DFT results

| compound | symmetry | case | functional | volume [Å³/atom] | lab value |
|---|---|---|---|---|---|
| SiS2 | P6222 | - | PBEsol | 26.0 | SiS2 (I-42d): volume 21.34 Å³/atom (diffraction) |
| DyNbS₄ | I4̄m2 | at a pressure of 1 GPa | PBEsol | 22.9 | - |
| CoAl5 | P2/m | -1% biaxial strain in the (001) plane | PET-OMat-S (machine-learned potential) | 14.5 | - |
| Ag₂SbPS₄ | C2/m | - | PET-OMAD-S (machine-learned potential) | 18.5 | - |
| FeTaO₄ | F222 | - | PET-OMat-S (machine-learned potential) | 12.8 | - |
| MgZnO₂ | P4/mmm | (001) in-plane biaxial strain of +0.75% | PET-OMAD-S (machine-learned potential) | 9.6 | - |
| rhombohedral Sb | - | at a pressure of 1.5 GPa | PBEsol | 28.9 | Sb (R-3m) at ambient pressure: volume 30.21 Å³/atom (299 K, diffraction) |
| Hf₃MoN₂ | Imm2 | - | LDA | 14.1 | - |
| TaNb₂VO₁₀ | Pm | - | PET-OMat-S+D3(BJ) (machine-learned potential) | 13.8 | - |
| GaAl₇N₈ | P3m1 | - | PET-OMat-S+D3(BJ) (machine-learned potential) | 10.5 | - |
| rock-salt ScN | - | - | LAK | 11.6 | volume 11.39 Å³/atom (diffraction) |
| IrPtGe2 | Pmc21 | -3.6% biaxial strain in the (010) plane | MACE-MPA-0 (machine-learned potential) | 15.9 | - |
| Ba3ZrTi2O9 | P4mm | - | PBEsol | 13.3 | - |
| WMoS₄ | P6̄m2 | (0001) in-plane biaxial strain of +3% | LDA | 17.8 | - |
| Na₂Pt | P6₃/mmc | (101̄0) in-plane biaxial strain of +0.5% | MACE-MPA-0 (machine-learned potential) | 21.6 | - |
| In₅Sb₄Bi | R3m | (0001) in-plane biaxial strain of +0.8% | PET-OMat-S+D3(BJ) (machine-learned potential) | 36.1 | - |
| Y₃GaC | Pm3̄m | - | PBE | 23.0 | - |
| InGa3Al2P6 | P-4m2 | -1% biaxial strain in the (110) plane | PET-OMat-S (machine-learned potential) | 21.5 | - |
| TaMoS₂Se₂ | P3m1 | - | LDA | 18.8 | - |
| RhCo₆Ni | Pm | - | PBEsol | 10.9 | - |
| wurtzite GaP | P6₃mc | - | CHGNet 0.3.0 (machine-learned potential) | 20.8 | GaP (F-43m): volume 20.24 Å³/atom (diffraction) |
| C54 TiSi₂ | Fddd | +1% strain applied along the [010] axis | PET-OMat-S (machine-learned potential) | 14.3 | unstrained TiSi2 (Fddd): volume 14.14 Å³/atom (diffraction) |
| Gd₂Pd₂Cd | P4/mbm | - | PBE+U | 23.1 | - |
| Si₅Ge₂Sn₃ | R3m | at a pressure of 1.5 GPa | PBEsol | 23.9 | - |
| Ga₅Al₃As₄Sb₄ | Cm | - | SevenNet-l3i5 (machine-learned potential) | 26.8 | - |
| CoNi₃Ge₂Si₂ | P4mm | +1.6% strain applied along the [001] axis | PBEsol | 12.1 | - |
| Al2CdS4 | Fd-3m | at 1.5 GPa | LDA | 18.5 | Al2CdS4 (I-4) at ambient pressure: volume 22.82 Å³/atom (diffraction) |
| MgSnO₂ | Pm | - | PBE | 17.1 | - |
| Ag2ZnGeS4 | I-4 | -0.75% biaxial strain in the (001) plane | LDA | 20.1 | - |
| MgHg₃S₂Te₂ | P3m1 | - | r²SCAN | 29.8 | - |
| HfGe₂SiO₈ | Cmmm | - | MACE-MPA-0+D3(BJ) (machine-learned potential) | 9.8 | - |
| wurtzite MgTe | - | (0001) in-plane biaxial strain of +2.4% | PBE | 35.3 | unstrained MgTe (P63mc): volume 33.00 Å³/atom (diffraction) |